First-principles data

Zn₃SSeTe (P3m1) was studied in Stillinger-Weber (force field), where its G_VRH equals 36.45 GPa, its isotropic Young's modulus in the Voigt–Reuss–Hill (VRH) scheme equals 96.50 GPa, its single-crystal elastic constant C11 equals 162.9 GPa, its single-crystal elastic constant C12 equals 77.35 GPa, its single-crystal elastic constant C13 equals 56.66 GPa and its single-crystal elastic constant C33 equals 126.0 GPa.
Within PBE, Ca₂TiTaO₆ (P4/mmm) is found to have a ΔE_f of -2.99 eV atom⁻¹.
PbGeCS (R3m) was studied in rev-vdW-DF2, where its crystal density equals 7.092 g cm⁻³, its average nearest-neighbor distance ⟨d_NN⟩ equals 2.166 Å, its unit-cell edge length a equals 3.243 Å, its unit cell dimension c equals 24.98 Å and its avg. 1NN shell distance (S site) equals 2.305 Å.
Cd₃ZnSSe₃ (Cm) was studied in HSE06@PBE, where its calculated band gap equals 1.55 eV.
B₂Te₅ (I4/m) was studied in PBEsol, where its Debye temperature derived from elastic moduli equals 224.8 K.
BiSbTe₃ (R3m) (-4.5% uniaxial strain along [11-20]) was studied in PBE0 (remark: doubtful: the step to a band edge, which was taken from another method's bands, may not hold here), where its calculated lowest direct band-gap energy E_dir equals 0.494 eV.
Within PBEsol, rock salt SnAs (Fm3̄m) is found to have a single-crystal elastic constant C44 of 23.34 GPa.
Within PBE, Nb₂O₅ (I4/mmm) is found to have a volume of 19.1 Å³/atom. When Nb2O5 (C2/c) is measured, the volume is 11.91 Å³/atom (diffraction).
Cu₃S₄ (Fd3̄m) (on the lattice of Co3S4) was studied in LDA, where its calculated band gap equals 0.00 eV.
PdIn₃ (Immm) was studied in PBEsol, where its minimum optical phonon frequency ω_min at the Γ point (imaginary modes negative) equals 48.30 1/cm.
Hf₄C₃N (Pm3̄m) (+2.4% biaxial strain in the (001) plane) was studied in CHGNet 0.3.0 (machine-learned potential), where its strain-induced change in total energy equals 16.89 meV atom⁻¹ and its average in-plane stress (tensile positive) equals 8.223 GPa.
Within PBE, ordered Sn₀.₅Si₀.₅C (P3m1) (-1.2% biaxial strain in the (0001) plane) is found to have an electron effective mass m* of 0.48 m₀.
MgV4O8 (F-43m) was studied in LDA (remark: doubtful: it includes the strain energy of another functional's geometry), where its ΔE_f equals -2.60 eV atom⁻¹.
ordered Si₂.₅Ge₀.₅N₄ (Pm) was studied in PBEsol, where its hole conductivity effective mass (directional harmonic mean) equals 1.066 m₀.
CsKMgSe₂ (P4̄m2) (at 4.5 GPa) was studied in GLLB-SC, where its calculated band gap equals 4.25 eV.
Within PBEsol+D3, buetschliite (K₂CaC₂O₆) is found to have a calculated lowest direct band-gap energy E_dir of 4.335 eV.